First-principles data

We ran vdW-DF3-opt2 on WC-type NbN (remark: without LO-TO splitting) and found that its highest zone-center phonon is 540 cm-1.

We ran MACE-MPA-0 (machine-learned potential) on Ti3Mo2 (R-3m) (remark: without LO-TO splitting) and found that its highest zone-center phonon is 224 cm-1.

When RbC (P-62m) is calculated with DFT (PBEsol) (remark: without LO-TO splitting), the highest zone-center phonon is 1846 cm-1.

When VTa2Nb2 (C2/m) is calculated with hybrid DFT (HSE06) (remark: without LO-TO splitting), the highest zone-center phonon is 226 cm-1.

We ran DFT (PBEsol) on Ti2NbAl5 (Pmm2) (remark: without LO-TO splitting) and found that its highest zone-center phonon is 361 cm-1.

When Sc3In3GaN7 (R3m) ((0001)-plane biaxial strain: -1%) is calculated with DFT (r2SCAN) (remark: without LO-TO splitting), the highest zone-center phonon is 670 cm-1.

When Pb4ZnS4Se (R3m) is calculated with DFT (PBEsol) (remark: without LO-TO splitting), the highest zone-center phonon is 242 cm-1.

When SrPbTi2SnO8 (Cm) (on the lattice of SrCaTi2SnO8) is calculated with DFT (r2SCAN) (remark: without LO-TO splitting), the highest zone-center phonon is 688 cm-1.

When Ca2O5I (C2) is calculated with DFT (PBEsol) (remark: without LO-TO splitting), the highest zone-center phonon is 653 cm-1.

When SrPbF6 (R-3) (using the BaPbF6 cell parameters) is calculated with DFT (PBEsol) (remark: without LO-TO splitting), the highest zone-center phonon is 491 cm-1.

When MgRh5 (R32) is calculated with PET-OMAD-S (machine-learned potential) (remark: without LO-TO splitting), the highest zone-center phonon is 323 cm-1.

When RbSnH (P2_1/m) is calculated with DFT (PBEsol) (remark: without LO-TO splitting), the highest zone-center phonon is 1489 cm-1.

We ran PET-OMat-S (machine-learned potential) on MnCoNiTl (F-43m) (using the MnCoNiSn cell parameters) (remark: without LO-TO splitting) and found that its highest zone-center phonon is 226 cm-1.

We ran DFT (PBEsol) on Cs2TlCl5 (I4mm) (remark: without LO-TO splitting) and found that its highest zone-center phonon is 275 cm-1.

When CaCuPtSi2 (I-4m2) is calculated with HSE12 (remark: without LO-TO splitting), the highest zone-center phonon is 406 cm-1.

When Li2InGaSe4 (I-4) (under 8 GPa pressure) is calculated with DFT (PBEsol) (remark: without LO-TO splitting), the highest zone-center phonon is 509 cm-1.

We ran hybrid DFT (HSE06) on AlInGaBAs4 (Pm) (remark: without LO-TO splitting) and found that its highest zone-center phonon is 584 cm-1.

When TaMoAuPt (Pmmm) is calculated with rev-vdW-DF2 (remark: without LO-TO splitting), the highest zone-center phonon is 201 cm-1.

When Ag2Au (I4/mmm) ((001)-plane biaxial strain: +2%) is calculated with MACE-MPA-0 (machine-learned potential) (remark: without LO-TO splitting), the highest zone-center phonon is 135 cm-1.

We ran DFT (PBEsol) on Hg3Se2Te (P3m1) (using the Cd3Se2Te cell parameters) (remark: without LO-TO splitting) and found that its highest zone-center phonon is 177 cm-1.

We ran hybrid DFT (HSE06) on MgZn3Hg2S5Se (Cm) (remark: without LO-TO splitting) and found that its highest zone-center phonon is 352 cm-1.

When L12 FePd3 (under 7.5 GPa pressure) is calculated with hybrid DFT (HSE06) (remark: without LO-TO splitting), the highest zone-center phonon is 239 cm-1.

When V2PtGa (P4/mmm) is calculated with MACE-MPA-0 (machine-learned potential) (remark: without LO-TO splitting), the highest zone-center phonon is 203 cm-1.

We ran r2SCAN+D3(BJ) on 4H-SnS2 (P6_3mc) (+1.8% shear, axes [0001] and [1-100]) (remark: without LO-TO splitting) and found that its highest zone-center phonon is 363 cm-1. In experiments on unstrained SnS2 (P-3m1), the highest zone-centre phonon is 339 cm⁻¹ (single crystal, room-temperature far-infrared reflectivity).